Simulation summary

Compound & Symmetry & Case & measured & Method & Remark & Result \\
\hline
Ga3PAsSb & P3m1, no. 156 & - & - & PBEsol & - & bulk modulus 65 GPa \\
millerite-type NiSe & - & (11-20) face, 14.8 Å film & - & PBE & doubtful: it includes the strain energy of another functional's geometry & surface energy 0.45 J/m2 \\
SnHfS4 & Imma, no. 74 & (110) face, 5.1 Å film & - & PBEsol & - & mean distance to the nearest neighbour 2.402 Å; distance between the film's outermost nuclei 3.489 Å; shortest distance between two atoms 2.369 Å \\
Ga2AlPAs2 & I-4m2 & (100) surface, 4.0 Å film & - & PBEsol & - & electron affinity 3.81 eV \\
ZnBeSTe & Cm, no. 8 & (010) face, 3.9 Å film & - & PET-OMat-S (machine-learned potential) & - & surface energy 0.16 J/m2 \\
FeB-type YNi & Pnma & (010) surface, 4.1 Å film & - & PBEsol & - & surface energy 1.38 J/m2 \\
NiCo3Hf6Si6 & Cm, no. 8 & - & - & r2SCAN & - & density of states within about 0.4 eV of the Fermi level 0.622 states/eV per atom; energy of mixing from Hf3Co2Si3 and Hf3Ni2Si3 in the Cmcm structure 1.907 meV/atom \\
CaF2-type CoSi2 & - & (111) face, 6.2 Å film & - & LDA & - & density of states within about 0.2 eV of the Fermi level 0.580 states/eV per atom \\
Sn4Pb2S3Se3 & Pm, no. 6 & neutral tin-site vacancy (V(Sn)) (site 1 of 4), 24-atom cell, from the pure elements & - & RPBE & doubtful: it includes the strain energy of another functional's geometry & defect formation energy 1.03 eV \\
CoRuGeSi & P21, no. 4 & - & - & PBEsol & - & shortest distance between two atoms 2.341 Å \\
MoSTe & P-3m1, no. 164 & 2D slab, 2 layers & - & r2SCAN & - & ionization energy 6.08 eV \\
Bi3Sb3Se4Te5 & - & neutral selenium-site vacancy (V(Se)) (next to 2 Bi and 4 Sb) in a sheet, 30-atom cell, from the pure elements & - & LDA & - & defect formation energy 1.97 eV \\
Co2Zr & Fd-3m, no. 227 & molybdenum substituting for cobalt (Mo(Co)), 25% Mo & - & r2SCAN & - & density of states within about 0.4 eV of the Fermi level 0.975 states/eV per atom \\
ZrTiO4 & I-4m2 & (100) surface, 7.8 Å film & bulk ZrTiO4 (alloy, Pbcn): band gap 3.65 eV (diffuse reflectance at room temperature) & HSEsol & - & calculated smallest direct gap 4.721 eV \\
NbHfS4 & P-3m1, no. 164 & - & - & PBEsol & - & density of states within about 0.4 eV of the Fermi level 0.342 states/eV per atom \\
NaSi & C2/c & Sb substituting for Si (site 1 of 2), 1 in 16 & - & PET-OMat-S+D3(BJ) (machine-learned potential) & - & substitution energy 0.19 eV \\